Benchmark for SrGa2Te4 (Cccm)

Volume
- calculated, PET-OMat-S (machine-learned potential): 34.32 Å³/atom
- calculated, DFT (LDA): 30.88 Å³/atom
- calculated, MACE-MPA-0 (machine-learned potential): 34.28 Å³/atom
- calculated, r2SCAN+rVV10: 32.8 Å³/atom
- calculated, DFT (r2SCAN): 33.78 Å³/atom
- calculated, MS0: 33.75 Å³/atom
- calculated, AM05: 33.02 Å³/atom
- calculated, vdW-DF3-opt2: 32.56 Å³/atom
- calculated, r2SCAN+SOC: 33.81 Å³/atom
- calculated, HSEsol: 32.15 Å³/atom
- calculated, DFT-PBEsol: 31.87 Å³/atom
- calculated, hybrid DFT (HSE06): 33.63 Å³/atom
- lab: 32.54 Å³/atom (diffraction)